Na₂NiVF₇ (Imma), Vac_V×, 44-atom cell
functional: DFT-r2SCAN
remark: not the ground state; doubtful: two programs disagree under PBEsol
total spin moment per cell: 11 μ_B

Si₃GeS₄Se₄ (P1)
functional: rev-vdW-DF2
volume: 25 Å3/atom

Cu6BiSbTe8 (Amm2)
functional: BLYP
electronic density of states near the Fermi level (within about 0.4 eV): 0.473 states/eV per atom

titanium orthosilicate (P6₃mc)
functional: evGW0@r²SCAN
calculated energy band gap: 7.5 eV

Ta4Ni5Sn5 (I-4), neutral Sn vacancy (9-fold site), 28-atom cell, from the pure elements
functional: DFT-r2SCAN
formation energy: 4.8 eV

(101̄1) PtPd₂Te₆ surface (R3̄), 11.3 Å film
functional: HISS
electronic density of states near the Fermi level (within about 0.2 eV): 0.281 states/eV per atom

Ti3Nb2 (I4/mmm), neutral Nb vacancy, 25-atom cell
functional: r²SCAN+SOC
electronic density of states near the Fermi level (within about 0.4 eV): 1.227 states/eV per atom

RbCaSb (P4/nmm), (100) surface, 8.0 Å film
functional: DFT (LDA)
remark: doubtful: it includes the strain energy of another functional's geometry
E_surf: 0.6 J m-2

zinc metagermanate ilmenite, Mn_Ge, 1 in 8
functional: SOGGA
total spin moment per cell: 2.999 μ_B
maximum local spin moment: 2.689 μ_B

(001) barium indium oxide surface (C2/m), 5.9 Å film
functional: DFT-HSE06
calculated energy band gap: 2.6 eV
lab value: Ba2In2O5 (Ima2): optical gap 2.94 eV (at an unstated temperature, by diffuse reflectance spectroscopy, on a polycrystal)

(0001) AgCu₈ surface (R3̄), 6.3 Å film
functional: BLYP
remark: doubtful: it includes the strain energy of another functional's geometry
E_surf: 1.2 J m-2

Ti₅WRu₄ (P4/mmm)
functional: HSE12
electronic density of states near the Fermi level (within about 0.2 eV): 0.273 states/eV per atom

PdSnF₆ (P3̄1c), Cr_Pd, 1 in 6
functional: DFT-HSE06
electronic density of states near the Fermi level (within about 0.4 eV): 0.131 states/eV per atom
spin polarization P close to the Fermi level: -100 %
maximum local spin moment: 2.630 μ_B

Y₂Co₂Ga (C2/m), Ge_Ga, 1 in 6
functional: DFT-r2SCAN
electronic density of states near the Fermi level (within about 0.4 eV): 0.717 states/eV per atom
spin polarization P close to the Fermi level: -24.83 %
maximum local spin moment: 1.271 μ_B

V₃Cr₂ (I4/mmm), Cu_Cr, 1 in 10
functional: DFT-r2SCAN
electronic density of states near the Fermi level (within about 0.4 eV): 0.938 states/eV per atom

Ba₂LiAg₃In₂Ge₂ (Pmm2)
functional: DFT (LDA)
remark: doubtful: it includes the strain energy of another functional's geometry
formation energy referenced to the P4̄m2 phases of Ba₂LiAg₃In₄ and Ba₂LiAg₃Ge₄: 4.217 meV per atom